With DFT (PBEsol), we obtain for Br_i (q = 0) in trigonal TlCdSbBr6 in P312, no. 149 (27 atoms per supercell, pure elements as reference) a formation energy of 0.6 eV. Calculations on Mn_Sn in tetragonal zinc tin antimonide in I-42d, no. 122 (25% Mn substitution) with r2SCAN meta-GGA yield a lattice constant a of 6.254 Å, a lattice constant c of 12.57 Å, a mean distance from the doped site to its 4 nearest neighbours of 2.691 Å and a change in volume per atom of -2.556 %. Calculations on NbWMo2C2 in P21 with r2SCAN meta-GGA yield a density of states within about 0.4 eV of the Fermi level of 0.474 states/eV per atom. With r2SCAN meta-GGA, we obtain for the (100) surface of Y2AuSi2 in P4/mbm (6.8 Å film) a mean distance to the nearest neighbour of 2.649 Å, a distance between the film's outermost nuclei of 5.611 Å and a shortest distance between two atoms of 2.406 Å. Calculations on Rh_La (q = 0) in cubic La4Rh3 in I-43d, no. 220 (La-rich case, periodic cell with 28 atoms) with PET-OMAD-S (machine-learned potential) yield a formation energy of 3.2 eV. With r2SCAN meta-GGA, we obtain for a slab cut parallel to the (100) plane of LaIr2Al2 (approximately 8 Å thick, indexed in the unit cell of the ordered structure) a density of states within about 0.2 eV of the Fermi level of 0.566 states/eV per atom. With r2SCAN meta-GGA, we obtain for monoclinic La2C2N4O in C2/c, no. 15 a lattice constant a of 13.54 Å, a lattice constant b of 6.261 Å and a lattice constant c of 6.108 Å. In the lab, it shows a = 13.53, b = 6.25, c = 6.102 Å (single crystal, single-crystal X-ray diffraction, on the paper's own axes). Calculations on monoclinic Al2Ga2Se3S2 in Cm, no. 8 with MACE-MPA-0 (machine-learned potential) yield a formation energy of -0.6 eV/atom. With optB86b-vdW, we obtain for the (101) surface of Y4AgZn in P4/mmm (10.2 Å film) a density of states within about 0.2 eV of the Fermi level of 1.449 states/eV per atom. Calculations on As_Si in rhombohedral Ge3Si in R-3, no. 148 (1 of 16 replaced) with DFT (PBEsol) yield a substitution energy of 0.0 eV. Calculations on monoclinic InAl2Sb3 in Cc, no. 9 with HISS+SOC yield a calculated smallest direct gap of 1.622 eV. Calculations on the monoclinic Zr2TiN2 (001) surface in C2/m, no. 12 (film thickness 11.3 Å) with r²SCAN+D3(BJ) yield a density of states within about 0.2 eV of the Fermi level of 0.534 states/eV per atom. With PET-OMat-S (machine-learned potential), we obtain for P_As (q = 0) (site 3 of 3) in monoclinic In4PAs3 in Pm, no. 6 (32 atoms per supercell, pure elements as reference) a formation energy of 0.0 eV. Calculations on Pb_Sn in orthorhombic Ca5Sn2Sb in Fmmm, no. 69 (1 of 8 replaced) with r2SCAN meta-GGA yield a substitution energy of 0.2 eV. Calculations on a 2D form of orthorhombic OsOCl2 in Immm, no. 71 (2 ML) with rVV10 yield a cleavage energy of 0.4 J/m2. With DFT (PBEsol), we obtain for Lu2TaNbO8 in P2 an electron effective mass of 4.72 m_e.